formula & space group & experiment & functional & result \\
\hline
hexagonal Gd$_2$CS & No. 194 & - & DFT-PBE & largest atomic moment 6.88 μB; magnetisation 2.04 T; size of the spin polarisation at Fermi level 100 %; lead of parallel spins over the best other order 1 meV per magnetic atom \\
monoclinic KMn$_3$AsTe$_2$ & No. 12 & - & DFT-r2SCAN & largest atomic moment 4.19 μB; magnetisation 0.00 T; lead of parallel spins over the best other order -368 meV per magnetic atom \\
orthorhombic LiSrLa$_3$FeO$_8$ & No. 38 & - & r²SCAN+U & largest atomic moment 3.15 μB; magnetisation 0.00 T; lead of parallel spins over the best other order -9 meV per magnetic atom \\
orthorhombic MnRuAs & No. 62 & MnRuAs (P-62m): net moment = 1.32 μB/atom (from the saturation magnetisation) & DFT-r2SCAN & largest atomic moment 3.96 μB; magnetisation 0.00 T; size of the spin polarisation at Fermi level 0.0 %; lead of parallel spins over the best other order -19 meV per magnetic atom \\
GdLu3S6 & P21/m & - & r²SCAN+rVV10 & largest atomic moment 6.98 μB; magnetisation 0.37 T; lead of parallel spins over the best other order 0.0 meV per magnetic atom \\
MnTaAsO2 & Cmcm & - & DFT-r2SCAN & largest atomic moment 3.71 μB; magnetisation 0.00 T; size of the spin polarisation at Fermi level 0.0 %; lead of parallel spins over the best other order -513 meV per magnetic atom \\
orthorhombic NiSeO$_4$ & No. 63 & - & r²SCAN+U & largest atomic moment 1.72 μB; magnetisation 0.00 T; lead of parallel spins over the best other order -12 meV per magnetic atom \\
monoclinic La$_2$YTiO$_6$ & No. 14 & - & DFT-r2SCAN & largest atomic moment 0.62 μB; magnetisation 0.08 T; lead of parallel spins over the best other order 1 meV per magnetic atom \\